Formula & Space group & System & Theory & Remark & Result & experiment \\
\hline
PtPdSi$_{4}$ (platinum palladium silicide) & P4/mmm & - & DFT (r2SCAN) & - & V/N 16.0 Å3/atom & - \\
Rh4NiIrAl6 & I4/mmm & - & DFT (r2SCAN) & - & lowest zone-center optical phonon frequency (negative if imaginary) 107.1 1/cm & - \\
tetragonal CaMoSe4 & I41/a, tetragonal & - & DFT (PBEsol) & doubtful: differences from other cells or methods may come from unequal k-meshes, smearings or other settings & elastic stiffness c44 5.29 GPa & - \\
Al2PAs & Pmc21 & at 2 GPa & PET-MAD-S 1.6 (machine-learned potential) & - & V/N 21.2 Å3/atom & - \\
CuLiNaPS$_{4}$ & I-4 & (001) in-plane biaxial strain of +1.6% & DFT (r2SCAN) & - & lowest zone-center optical phonon frequency (negative if imaginary) 75.76 1/cm; orientationally averaged electronic relative permittivity ε$_{r}$,∞ 5.092; zero-frequency electronic refractive index (directional average) 2.256; double refraction (n$_{e}$ − n$_{o}$) -0.022 & - \\
Ba$_{2}$TiSnO$_{6}$ (barium titanium tin oxide) & C2/m & in the unit cell of Ba$_{2}$PbSnO$_{6}$ & PET-MAD-S 1.6+D3(BJ) (machine-learned potential) & - & lowest zone-center optical phonon frequency (negative if imaginary) 72.25 1/cm & - \\
K$_{2}$Na$_{2}$TiTe$_{4}$ (potassium sodium titanium telluride) & C222 & (100) in-plane biaxial strain of -2% & DFT (PBEsol) & - & calculated minimum vertical band gap 1.042 eV & - \\
MgB$_{2}$C$_{2}$ & Pnnm & - & TASK & - & calculated bandgap energy 1.77 eV & - \\
Cd2SrWO6 & C2/m & - & r2SCAN+D3(BJ) & - & static ε$_{r}$ 44.0 & - \\
AlGa$_{3}$Te$_{6}$ (aluminum gallium telluride) & P1 & - & DFT (PBEsol) & - & Hill-averaged shear modulus G$_{H}$ 17.26 GPa; isotropic Young's modulus in the Voigt–Reuss–Hill (VRH) scheme 42.73 GPa; highest zone-center phonon frequency of the computed cell 329.1 1/cm; alloy formation enthalpy from the Imm2 parent compounds Al$_{2}$Te$_{3}$ and Ga$_{2}$Te$_{3}$ 1.276 meV atom⁻¹; ν$_{VRH}$ 0.238; longitudinal sound speed in the polycrystalline material 3.049 km s⁻¹ & - \\
Y$_{4}$ZrTiZn$_{6}$ intermetallic & C2/m & - & DFT (r2SCAN) & - & spin polarization near the Fermi level 1.02 % & - \\
RbLiBr$_{2}$ (rubidium lithium bromide) & Immm & 4.5 GPa & DFT (PBEsol) & - & lowest zone-center optical phonon frequency (negative if imaginary) 49.25 1/cm; orientationally averaged electronic relative permittivity ε$_{r}$,∞ 3.111; zero-frequency electronic refractive index (directional average) 1.764 & - \\
Ti$_{4}$CuZn intermetallic & P4/mmm & - & HSE03 & - & N(E) within ~0.4 eV of E$_{F}$ 0.599 states/eV per atom & - \\
Mg$_{2}$AlGa$_{3}$O$_{8}$ (magnesium aluminum gallium oxide) & R-3m & strained +4.5% in shear between [11-20] and [1-100] & DFT (PBEsol) & - & static ε$_{r}$ 9.8 & - \\
TaNO & C2/m & -2.4% biaxial strain in the (100) plane & DFT (r2SCAN) & without LO-TO splitting & maximum zone-center phonon frequency (no LO-TO splitting) 977 1/cm & unstrained TaNO (P21/c): highest zone-centre phonon = 835 cm⁻¹ (powder, Raman at ambient conditions) \\
Nb$_{8}$Ag intermetallic & I4/mmm & (001) in-plane biaxial strain of +1% & DFT (r2SCAN) & - & lattice parameter a 9.868 Å; unit cell dimension c 3.356 Å; theoretical density 8.650 g cm⁻³; ⟨d$_{NN}$⟩ 2.836 Å; distance from silver to the closest atom in its first coordination shell 2.907 Å; largest Ag–ligand distance in the first coordination shell 3.356 Å & - \\